Task: estimate the PET-OMat-S (machine-learned potential) result for ZrZnSb2 (space group Amm2) (remark: without LO-TO splitting).
Answer: highest zone-center phonon frequency 196 cm-1

Q: What does SevenNet-0 (machine-learned potential) give for HgZn4Te5 (space group #119) (remark: without LO-TO splitting)?
A: The highest zone-center phonon frequency is 170 cm-1.

Task: estimate the MEAM (force field) result for L12 VPd3 (+1.6% (111) biaxial strain) (remark: not the ground state; without LO-TO splitting).
Answer: highest zone-center phonon frequency 261 cm-1

Q: What does GGA-PBEsol give for Al4NAs2Bi (space group I-4) (remark: without LO-TO splitting)?
A: The highest zone-center phonon frequency is 544 cm-1.

Task: estimate the PET-OMat-S (machine-learned potential) result for YCuAg (space group Cmcm) (remark: without LO-TO splitting).
Answer: highest zone-center phonon frequency 166 cm-1

Q: What does PET-OMAD-S (machine-learned potential) give for W4Si3Ge5 (space group #44) (pressurized to 5 GPa) (remark: without LO-TO splitting)?
A: The highest zone-center phonon frequency is 366 cm-1.

Task: estimate the GGA-PBEsol result for Zr2RhNiCu2Al2 (space group #115) (remark: without LO-TO splitting).
Answer: highest zone-center phonon frequency 297 cm-1

Q: What does PET-OMat-S (machine-learned potential) give for AgSbTe (space group C2/c) (remark: without LO-TO splitting)?
A: The highest zone-center phonon frequency is 166 cm-1.

Q: What does PET-OMat-S (machine-learned potential) give for MgCd2Zn2O5 (space group #44) (remark: without LO-TO splitting)?
A: The highest zone-center phonon frequency is 545 cm-1.

Q: What does PET-OMat-S (machine-learned potential) give for PdSn (space group #194) (remark: without LO-TO splitting)?
A: The highest zone-center phonon frequency is 201 cm-1.

Task: estimate the PET-OMAD-S (machine-learned potential) result for TaRu2In (space group Fm-3m) (remark: without LO-TO splitting).
Answer: highest zone-center phonon frequency 222 cm-1

Q: What does HSE12 give for ZrNbGe2Sb2 (space group #99) (remark: without LO-TO splitting)?
A: The highest zone-center phonon frequency is 255 cm-1.

Q: What does PET-OMAD-S (machine-learned potential) give for Ba2Y2O5 (space group #12) (remark: without LO-TO splitting)?
A: The highest zone-center phonon frequency is 499 cm-1.

Q: What does HSEsol give for Ti2ZrVGe2 (space group #115) (-0.5% (001) biaxial strain) (remark: without LO-TO splitting)?
A: The highest zone-center phonon frequency is 355 cm-1.

Q: What does GGA-PBEsol give for MoN (space group P63/mmc) (remark: without LO-TO splitting)?
A: The highest zone-center phonon frequency is 612 cm-1.

Task: estimate the BEEF-vdW result for CuLi (space group Pm-3m) (remark: without LO-TO splitting).
Answer: highest zone-center phonon frequency 326 cm-1

Task: estimate the DFT-LDA result for TaWCr2 (space group #225) (remark: without LO-TO splitting).
Answer: highest zone-center phonon frequency 293 cm-1

Q: What does r²SCAN give for InGa6P7 (space group #160) (remark: without LO-TO splitting)?
A: The highest zone-center phonon frequency is 392 cm-1.

Task: estimate the HSE result for HgZn3S2Se2 (space group #6) (uniaxial [100] strain of +2%) (remark: without LO-TO splitting).
Answer: highest zone-center phonon frequency 311 cm-1

Q: What does GGA-PBEsol give for wurtzite MgSe (space group P63mc) (remark: without LO-TO splitting)?
A: The highest zone-center phonon frequency is 288 cm-1.

Q: What does GGA-PBEsol give for MgTe (space group R3m) (-1% biaxial strain in the (0001) plane) (remark: without LO-TO splitting)?
A: The highest zone-center phonon frequency is 274 cm-1.

Task: estimate the r²SCAN+D3(BJ) result for Ti3S3Se2Te (space group #146) (pressurized to 1 GPa) (remark: without LO-TO splitting).
Answer: highest zone-center phonon frequency 367 cm-1

Q: What does HISS give for ZnSnBi2 (space group #122) (remark: without LO-TO splitting)?
A: The highest zone-center phonon frequency is 176 cm-1.

Task: estimate the r²SCAN result for Cu2ZnSnSe4 (space group I-42m) (remark: without LO-TO splitting).
Answer: highest zone-center phonon frequency 228 cm-1
Measurements on Cu2ZnSnSe4 (I-4) find a highest zone-centre phonon of 236 cm⁻¹ (powder, Raman).